Computed values

MACE-MPA-0 (machine-learned potential) predicts that NiCuO6 (R-3) has a V/N of 10 A^3/atom.

DFT-r2SCAN gives YAu3B2 (P6/mmm) a V/N of 16 A^3/atom.

rev-vdW-DF2 gives Hf2ZrSe6 (R-3) a V/N of 25 A^3/atom.

DFT-r2SCAN predicts that KAlTe2 (P42/m) (-1.5% (001) biaxial strain) has a V/N of 47 A^3/atom.

DFT-PBEsol gives GaAlP2 (P3m1) (-2% biaxial strain in the (0001) plane) a V/N of 20 A^3/atom.

DFT-r2SCAN predicts that Y2Cu4Pb5 (I4/mmm) has a V/N of 23 A^3/atom.

DFT (LDA) gives Li2NbVS4 (P-6m2) a V/N of 14 A^3/atom.

r²SCAN+D3(BJ) predicts that NbWMoS6 (P3m1) (-3% strain applied along the [11-20] axis) has a V/N of 18 A^3/atom.

DFT-PBEsol gives Cd4Bi3SbO14 (C2/m) a V/N of 14 A^3/atom.

r²SCAN+D3(BJ) predicts that C6I6 (P21/c) (-0.75% (001) biaxial strain) has a V/N of 25 A^3/atom. As measured, unstrained C6I6 (P21/c) has a volume of 25.07 Å³/atom (100 K, diffraction).

DFT-r2SCAN gives ordered Ba0.5Sr0.5In2O4 (Pm) a V/N of 15 A^3/atom.

DFT-PBEsol predicts that RuNi2Cu3 (Pm) (-1% biaxial strain in the (010) plane) has a V/N of 11 A^3/atom.

DFT-r2SCAN predicts that Sr4Ag3Ga (Pmm2) has a V/N of 31 A^3/atom.

DFT-PBEsol predicts that L12 Sc3In has a V/N of 22 A^3/atom. As measured, Sc3In (P63/mmc) has a volume of 23.13 Å³/atom (diffraction).

DFT-PBEsol gives KGaBr6 (P1) (-1% uniaxial strain along [001]) a V/N of 36 A^3/atom.

PET-OMat-S (machine-learned potential) gives L12 AlCo3 (+1.5% (001) biaxial strain) a V/N of 11 A^3/atom.

DFT-r2SCAN predicts that B2 NiTi (Pm-3m) (at 4 GPa) has a V/N of 13 A^3/atom. In the lab, NiTi (P21/m) at ambient pressure shows a volume of 13.69 Å³/atom (diffraction).

CHGNet 0.3.0 (machine-learned potential) predicts that ZnHg2SSe2 (P3m1) (under an applied pressure of 1.5 GPa) has a V/N of 25 A^3/atom.

DFT-PBEsol gives ordered Sn0.5Ge0.5Pb2 (P-3m1) (under an applied pressure of 3 GPa) a V/N of 34 A^3/atom.

DFT-PBEsol gives In6P4AsSb (P3m1) (under an applied pressure of 3 GPa) a V/N of 26 A^3/atom.

HISS+SOC predicts that PtRhNiAl3 (P4mm) has a V/N of 13 A^3/atom.

DFT-PBEsol gives ordered Hf0.25Zr0.25Ti0.5O2 (Cm) a V/N of 13 A^3/atom.

DFT-r2SCAN predicts that BaCu2Se2 (Pnma) has a V/N of 22 A^3/atom. Experiment gives it a volume of 21.75 Å³/atom (diffraction).

DFT-PBEsol predicts that Rh4CuZnGa2 (P4/mmm) (P4/mmm-type order, 33% pairs of dissimilar atoms) has a V/N of 13 A^3/atom.